DFT results

- Li6VBr7Cl in I4mm: GGA-PBEsol (remark: doubtful: it includes the strain energy of another functional's geometry) mixing enthalpy with respect to Fm3̄m Li₆VCl₈ and Fm3̄m Li₆VBr₈ 3.860 meV atom⁻¹
- o-HfO₂ in #29, (100) face, 5.2 Å film: HSE06@PBE ionisation energy 8.65 eV
- trigonal SiS₂ in #154: PET-OMAD-S+D3(BJ) (machine-learned potential) formation enthalpy -0.68 eV/atom; vs experiment: SiS2 (Ibam): formation enthalpy -250.6 kJ/mol (298 K)
- cubic BaPtP in #198: MS2 mean density of states in a window of roughly ±0.4 eV centred on EF 0.397 states/eV per atom
- MnB2 in P6/mmm: GGA-PBEsol (remark: not the ground state) mean density of states in a window of roughly ±0.4 eV centred on EF 0.369 states/eV per atom, spin polarisation of the electronic states near the Fermi level 2.08 %, maximum spin magnetic moment on a single atom 1.899 Bohr magnetons; vs experiment: ordered moment 2.6 μB (for Mn, 77 K)
- hexagonal FeSb in #194, (101̄0) face, 10.3 Å film: GGA-PBE mean density of states in a window of roughly ±0.2 eV centred on EF 1.207 states/eV per atom, spin polarisation of the electronic states near the Fermi level -56.40 %, maximum spin magnetic moment on a single atom 1.873 Bohr magnetons
- In3Ga3As2PSb3 in Pm: SevenNet-0 (machine-learned potential) bulk elastic modulus 42 GPa
- rhombohedral InGaS₃ in #161: PW91 mean atomic volume 20.8 Å³ per atom
- rhombohedral Cu₃AgSO in #160: r²SCAN (remark: doubtful: the cell and its end members may not have kept one structure) mixing enthalpy with respect to P4̄3m Ag₄SO and P4̄3m Cu₄SO -36.99 meV atom⁻¹
- rhombohedral Ge₂SiC in #160, (112̄0) face, 3.5 Å film: DFT-LDA ionisation energy 5.03 eV
- hexagonal LuSi₂ in #191: PET-OMat-S (machine-learned potential) mean atomic volume 18.2 Å³ per atom; vs experiment: volume 16.44 Å³/atom (diffraction)
- Mg2ZnO3 in P-3m1, (10-10) surface, 7.8 Å film: GGA-PBEsol conduction band minimum below the vacuum level 3.93 eV